DFT results

When Cu3Mg (P-3m1) (at 2 GPa) is calculated with LDA, the cell volume per atom is 12.4 Å3/atom.
When RuCoSi4 (R-3m) (at 12 GPa) is calculated with PBE, the cell volume per atom is 13.1 Å3/atom.
When Sr2ZrO4 (Pbam) (+1% biaxial strain in the (010) plane, other dimensions held) is calculated with MACE-MPA-0+D3(BJ) (machine-learned potential), the total energy per atom referenced to zero strain is 2.572 meV per atom and the mean in-plane stress σ∥ (positive = tensile) is 2.656 GPa.
We ran PBEsol on AgAu7O4 (P2/m) and found that its average Au-site bond length (2 nearest neighbors) is 2.046 Å.
We ran HSE03 on LaVO3 (Pm-3m) (remark: doubtful) and found that its total magnetic moment per atom is 0.40 μ_B/atom.
We ran CHGNet 0.3.0 (machine-learned potential) on HfNbV2O8 (P2/m) (+3% biaxial strain in the (001) plane) and found that its cell volume per atom is 11.7 Å3/atom.
We ran r²SCAN on Ag2Hg (P-6m2) and found that its computed band-gap energy is 0.00 eV.
When wurtzite GeC (P63mc) (at 1.5 GPa) is calculated with GFN1-xTB (tight binding), the cell volume per atom is 12.3 Å3/atom.
We ran PBEsol on ZrCrN2 (P-6m2) (remark: doubtful) and found that its electronic density of states near the Fermi level (within about 0.2 eV) is 0.444 states/eV per atom.
When Cs2AgSbI6 (Fm-3m) is calculated with r²SCAN, the CBM effective mass is 0.20 m_e.
When La2ScAlO6 (P4/mmm) is calculated with PBE0, the computed Eg^dir is 5.098 eV.
When MnCo3PbGa3 (R3) is calculated with MACE-MPA-0 (machine-learned potential) (remark: doubtful: it relaxed to a cell whose proportions differ from the given one's by over 8%), the lowest optical phonon frequency at Γ (imaginary shown as negative) is 63.64 cm⁻¹.
We ran CHGNet 0.3.0 (machine-learned potential) on VMnN (I41md) (+1.5% uniaxial strain along [100]) and found that its cell volume per atom is 10.4 Å3/atom.
When rock-salt TiN (+1% uniaxial strain along [001]) is calculated with r2SCAN+D3(BJ)-ATM, the N(EF) is 0.411 states/eV per atom, the average electron speed at the Fermi level is 7.332 10⁵ m/s, the total energy per atom referenced to zero strain is 1.796 meV per atom and the σ (uniaxial, tension positive) is 5.817 GPa.
When wurtzite GaN (P63mc) (+1% biaxial strain in the (0001) plane) is calculated with SevenNet-l3i5 (machine-learned potential), the cell volume per atom is 11.9 Å3/atom. In the lab, unstrained GaN (P63mc) shows a volume of 11.52 Å³/atom (diffraction).
When In5GaN6 (P31m) is calculated with PBEsol (remark: doubtful: the gap is so narrow that the bands may be crossed or inverted), the computed Eg^dir is 0.031 eV.
When SrTi2B2O7 (R32) (on the lattice of SrAl2B2O7) is calculated with PBEsol (remark: doubtful: the gap is so narrow that the bands may be crossed or inverted), the computed band-gap energy is 0.02 eV.
We ran MACE-MPA-0 (machine-learned potential) on Sr2RuSnO6 (I4/m) (+1.5% uniaxial strain along [110]) and found that its cell volume per atom is 13.3 Å3/atom.
When MgSn3S4 (R-3m) is calculated with TPSS, the electronic density of states near the Fermi level (within about 0.2 eV) is 0.025 states/eV per atom.
When MoSSe (P-3m1) is calculated with GW (G₀W₀@PBE), the computed Eg^dir is 1.974 eV.
When Li2CaSiO4 (P3121) (on the lattice of Li2SrSiO4) is calculated with PBEsol, the computed band-gap energy is 4.62 eV.
When Ag3Au3GaSb (R3m) is calculated with MACE-MPA-0 (machine-learned potential), the E_f is 0.01 eV per atom.
When WGeSi (Cmmm) (-2.4% biaxial strain in the (001) plane) is calculated with PBEsol, the electronic density of states near the Fermi level (within about 0.2 eV) is 0.148 states/eV per atom.
When Cd4HgTe5 (Imm2) is calculated with PET-OMat-S (machine-learned potential), the bulk modulus B0 is 34 GPa.